Q: What does r2SCAN+rVV10 give for orthorhombic CdSeO₄ (space group Cmcm, No. 63)?
A: The V/N is 14 Å^3/atom.

Task: estimate the rev-vdW-DF2 result for rhombohedral PtSnS₃ (space group R3m, No. 160).
Answer: V/N 21 Å^3/atom

Task: estimate the r²SCAN result for tetragonal CaZr₅C₃ (space group P4/mmm, No. 123).
Answer: V/N 18 Å^3/atom

Task: estimate the r²SCAN result for orthorhombic CsAgI₂ (space group Cmcm, No. 63).
Answer: V/N 42 Å^3/atom

Task: estimate the r²SCAN result for monoclinic TiMoN₃ (space group C2/m, No. 12).
Answer: V/N 10 Å^3/atom

Q: What does r2SCAN+rVV10 give for GaP3N6 (space group P1)?
A: The V/N is 11 Å^3/atom.

Q: What does r2SCAN+rVV10 give for orthorhombic Ge₂Sb₂Se₇ (space group Cmcm, No. 63)?
A: The V/N is 29 Å^3/atom.

Q: What does r²SCAN give for hexagonal SrRhAl (space group P6̄m2, No. 187)?
A: The V/N is 24 Å^3/atom.

Q: What does r2SCAN+rVV10 give for CsCe(BO3)F2 (space group P-1)?
A: The V/N is 18 Å^3/atom.

Task: estimate the r2SCAN+U result for orthorhombic BaCu₂O₃ (space group Fddd, No. 70).
Answer: V/N 14 Å^3/atom

Q: What does r²SCAN give for NiAs-type CrSe (space group P63/mmc)?
A: The V/N is 19 Å^3/atom.
As measured, it has a volume of 17.97 Å³/atom (diffraction).

Q: What does HSEsol give for tetragonal Li₈SiSe₆ (space group I4̄, No. 82)?
A: The V/N is 19 Å^3/atom.

Task: estimate the r2SCAN+rVV10 result for cristobalite-type BPO4 (space group I-4).
Answer: V/N 10 Å^3/atom
When BPO4 (I-4) is measured, the volume is 10.38 Å³/atom (diffraction).

Task: estimate the r²SCAN result for cubic Zn₂Co₃ReAsS₇ (space group P4̄3m, No. 215).
Answer: V/N 16 Å^3/atom

Task: estimate the r²SCAN result for orthorhombic Pd₂HfO₆ (space group Pmn2₁, No. 31).
Answer: V/N 12 Å^3/atom

Task: estimate the r²SCAN result for hexagonal Mo₃C₂H (space group P6₃/mmc, No. 194).
Answer: V/N 10 Å^3/atom